Calculated properties

compound  symmetry  case  functional  cell volume per atom [A^3/atom]  experimental value
LuYO2H2  P-4m2  -  DFT-LDA  11  -
BTe  R3m  -  vdW-DF-cx  21  -
TaLaCa2O6  R-3  -1.6% isotropic strain within the (0001) plane  r2SCAN meta-GGA  14  -
Mo4WTa  Cmmm  -  TM  16  -
HgZn3S3Se  Pm  -  SevenNet-l3i5 (machine-learned potential)  23  -
ZnGeP2  P-4m2  -  PET-MAD-S 1.6 (machine-learned potential)  20  ZnGeP2 (I-42d): volume 20.05 Å³/atom (diffraction)
V2WN  C2/m  -  PET-OMat-S (machine-learned potential)  12  -
BiScCsH  P3m1  -  PET-MAD-S 1.6 (machine-learned potential)  34  -
tetragonal BaO2  I4/mmm  -  GAM  17  volume 16.33 Å³/atom (diffraction)
fcc Rh  -  -  mBEEF  13  volume 13.75 Å³/atom (diffraction)
L21 SnCo2Sc  -  -  PET-OMat-S (machine-learned potential)  15  volume 14.81 Å³/atom (diffraction)
ordered Ti0.25Hf0.25Zr0.5  P4/mmm  -  DFT (PBEsol)  21  -
ordered Ge0.25Sn0.5Si0.25  Cm  -  GFN1-xTB (tight binding)  29  -
Sn3P4  P-43m  -  r2SCAN+D3(BJ)  25  -
Cu2BaO2  I4_1/amd  -  r2SCAN meta-GGA  16  volume 16.48 Å³/atom (diffraction)
Ac4N2O2BrCl  C222  -  r2SCAN meta-GGA  25  -
InAl2Ga3N6  P1  -  PET-OMAD-S (machine-learned potential)  12  -
In2Al2PBi3  P3m1  -  CAM-B3LYP  31  -
AuNb  Cmme  -  MACE-MPA-0 (machine-learned potential)  18  -
CaGeO3 perovskite  Pnma  -  DFT (PBEsol)  10  volume 10.32 Å³/atom (diffraction)
GaCu2Ba  R-3m  -  MS-B86bl  23  -
4H-ZnS  P6_3mc  -  PET-OMAD-S (machine-learned potential)  19  volume 19.81 Å³/atom (4-layer polytype, diffraction)
AgNi2Cr  P4/mmm  -  r2SCAN+rVV10  12  -
NbWC2  P31m  -  HSE06 hybrid DFT  11  -
Mn3HgTe4  P1  +1.5% uniaxial strain along [010]  r2SCAN meta-GGA  33  -
TaCuO3  C2/m  -  r2SCAN-L  14  -
Pd2Au3  Immm  -  HSE12  16  -
Pb2GeSiTe8  C2/m  -  MACE-MPA-0 (machine-learned potential)  35  -
Al4NP2Sb  P-4m2  +1.6% biaxial strain in the (110) plane  r2SCAN meta-GGA  19  -
BiTaO5  P4/n  -  DFT (PBEsol)  14  -
Mg2Cd4STe5  P3m1  -  r2SCAN-L  33  -
TlCaSeCl  R3m  -  r2SCAN+rVV10  29  -